Calculated properties

Au1 Cu3 Sb8 (C2/m, #12) by r2SCAN meta-GGA → calculated band gap 0.00 eV
copper indium telluride (CuInTe2) (I-42d, #122) by HSE06 hybrid DFT → calculated band gap 1.03 eV; vs lab value: band gap 0.95 eV (chalcopyrite, 298 K)
Cd2HgZnTe3S (Pmm2) by Stillinger-Weber (force field) → volume 29.9 Å³/atom
ordered Mg0.25Cd0.5Hg0.25O (Cmmm, #65) by HSE06 hybrid DFT → energy of formation -1.18 eV/atom
Mg5Hg2S6Se (Imm2) by PET-OMat-S (machine-learned potential) → lowest optical phonon at the zone centre (negative if imaginary) 22.33 cm⁻¹
Pt2 Sr1 Zn3 (P6/mmm, #191) by HSE06 hybrid DFT (remark: without LO-TO splitting) → top optical phonon 220 cm-1
Sn4N4At3Br (Fmm2) by rVV10 → volume 25.3 Å³/atom
Ga1 Ir3 (P4/mmm, #123) by SCAN (remark: doubtful: it includes the strain energy of another functional's geometry) → energy of formation -0.12 eV/atom
Au2 Pd1 Sn4 (R-3m, #166), +3% uniaxial strain along [0001], other dimensions held by DFT-LDA → density of states within about 0.2 eV of the Fermi level 0.425 states/eV per atom
Al1 H6 K1 Li1 Na1 (F-43m, #216) by SevenNet-l3i5 (machine-learned potential) → bulk modulus 37 GPa
B1 Ti2 (R3m, #160) by MACE-MPA-0 (machine-learned potential) → volume 13.4 Å³/atom
Zn2SiO4 (I-42m) by DFT (PBEsol) → energy of formation -2.08 eV/atom; vs lab value: Zn2SiO4 (R-3): formation enthalpy -391.3 kcal/mol (298 K)
Ca3Fe2PbO9 (P-3m1), on the lattice of Ba3Fe2PbO9 by HSE06 hybrid DFT → calculated band gap 0.00 eV
lead dioxide (PbO2) (Pnnm, #58), at 4.5 GPa by HSE06 hybrid DFT (remark: doubtful) → volume 13.5 Å³/atom; vs lab value: PbO2 (P42/mnm) at ambient pressure: volume 13.87 Å³/atom (diffraction)
Bi1 Ca4 Cl2 P1 (P2/m, #10) by r2SCAN meta-GGA → energy of formation -1.73 eV/atom
KNaZn2P2 (P-3m1) by PET-OMAD-S+D3(BJ) (machine-learned potential) → lowest optical phonon at the zone centre (negative if imaginary) 71.71 cm⁻¹, mean lattice thermal conductivity at 300 K 3.601 W/(m K), lattice thermal conductivity across the c axis at 300 K 4.755 W/(m K), lattice thermal conductivity along the c axis at 300 K 1.293 W/(m K), mean lattice thermal conductivity at 300 K with a single isotope of each element 3.664 W/(m K)
Mg2AuGaSe4 (I-42m), at 8 GPa by DFT (PBEsol) → lowest optical phonon at the zone centre (negative if imaginary) -40.69 cm⁻¹
Hg1 O6 Ru1 Sr2 (C2/m, #12), on the lattice of Sr2RuZnO6 by r2SCAN meta-GGA → lowest optical phonon at the zone centre (negative if imaginary) -101.5 cm⁻¹
Ti4CuAg (P4/mmm) by DFT (PBEsol) (remark: without LO-TO splitting) → top optical phonon 297 cm-1
N1 Ti2 Zn1 (P63/mmc, #194), +2.4% uniaxial strain along [1-100] by MACE-MPA-0 (machine-learned potential) → volume 13.6 Å³/atom
Ga1 Li2 Se4 Tl1 (I-4, #82) by r2SCAN meta-GGA (remark: without LO-TO splitting) → top optical phonon 359 cm-1
MgFeO2 (I41/amd) by r2SCAN meta-GGA → volume 9.5 Å³/atom
Ag1 Al1 Sr2 (C2, #5) by r²SCAN+D3(BJ)-ATM → density of states within about 0.4 eV of the Fermi level 0.743 states/eV per atom
Mo3 S7 Sn1 Te1 (P3m1, #156), -0.5% uniaxial strain along [1-100] by r²SCAN+rVV10 → calculated band gap 0.00 eV
Cl6 Fr1 Ru1 (R-3, #148) by PBEsol+SOC (remark: not the ground state) → net moment 0.37 μB/atom
Nb4 Pd1 (C2/m, #12) by MACE-MPA-0 (machine-learned potential) → lowest optical phonon at the zone centre (negative if imaginary) 87.74 cm⁻¹
Cu3 Mo1 Ti4 (P4/mmm, #123) by BEEF-vdW → density of states within about 0.2 eV of the Fermi level 0.942 states/eV per atom, spin polarisation near the Fermi level -3.54 %, largest spin moment on one atom 0.631 μB
O6 Si2 Zr1 (P-31m, #162) by r2SCAN meta-GGA → lowest optical phonon at the zone centre (negative if imaginary) 207.4 cm⁻¹, mean lattice thermal conductivity at 300 K 21.05 W/(m K), lattice thermal conductivity across the c axis at 300 K 22.76 W/(m K), lattice thermal conductivity along the c axis at 300 K 17.64 W/(m K), mean lattice thermal conductivity at 300 K with a single isotope of each element 21.56 W/(m K)
GePb2Te3 (P-3m1) by DFT-LDA → volume 29.7 Å³/atom
Ca1 La2 N1 Sn1 (P4/mmm, #123) by HSE06 hybrid DFT → volume 25.6 Å³/atom
Ga4N3Sb (Pm) by AM05 → calculated band gap 0.00 eV
B2 C1 Te1 (I-42d, #122) by HLE16 → mean electron mass 0.30 m_e